Ta₂O₅ (Cmmm), (010) surface plane, 13.1 Å thick film by PBE → ionization potential 5.61 eV
cinnabar-type CdTe, (101̄0) surface plane, 13.1 Å thick film by PBEsol → ionization potential 4.57 eV [experimental value: CdTe (F-43m): ionisation energy = 5.72 eV]
Hf₂TiS₆ (C2/m), two-dimensional (2D) nanosheet, 2-layer by PBE+D3(BJ) → ionization potential 6.10 eV
rock-salt PbSe (Fm-3m), (001) surface, 9.4 Å film by LDA → ionization potential 4.59 eV
ordered Hf₀.₂₅Ti₀.₇₅NCl (Cmm2), two-dimensional (2D) nanosheet, 1-layer by LDA (remark: doubtful) → ionization potential 6.59 eV
rutile TiO₂ (P4₂/mnm), (100) surface plane, 4.6 Å thick film by HSEsol → ionization potential 9.17 eV [experimental value: TiO2 (P42/mnm): ionisation energy = 7.57 eV (single crystal, (001) face, UPS work function plus XPS valence-band edge)]
CuPt-ordered GaAlAs2 (R3m), (11-20) surface, 10.0 Å film by LDA → ionization potential 5.33 eV
Al₂NP (R3m), (112̄0) surface plane, 5.2 Å thick film by HSE06+D3(BJ) → ionization potential 5.73 eV
MoSeTe (C2/m), two-dimensional (2D) nanosheet, 1-layer by LDA → ionization potential 5.22 eV
ordered ZnS₀.₅Se₀.₅ (P3m1), (112̄0) surface plane, 5.9 Å thick film by PBE → ionization potential 6.07 eV
ordered Ga₀.₅Al₀.₅P (P4̄m2), (100) surface plane, 9.7 Å thick film by PBE → ionization potential 5.52 eV
Cd₂HgS₂Se (Cm), (010) surface plane, 8.3 Å thick film by LDA → ionization potential 5.89 eV
WSTe (R3m), two-dimensional (2D) nanosheet, 2-layer by HSE06@PBE (remark: doubtful) → ionization potential 5.90 eV
Ga₂AlAs₂Sb (P3m1), (112̄0) surface plane, 4.1 Å thick film by r²SCAN → ionization potential 5.45 eV
BiSbTe₃ (P2/m), two-dimensional (2D) nanosheet, 3-layer by LDA → ionization potential 4.80 eV
Al₃P₂As (Pmn2₁), (100) surface plane, 7.9 Å thick film by RPBE → ionization potential 5.58 eV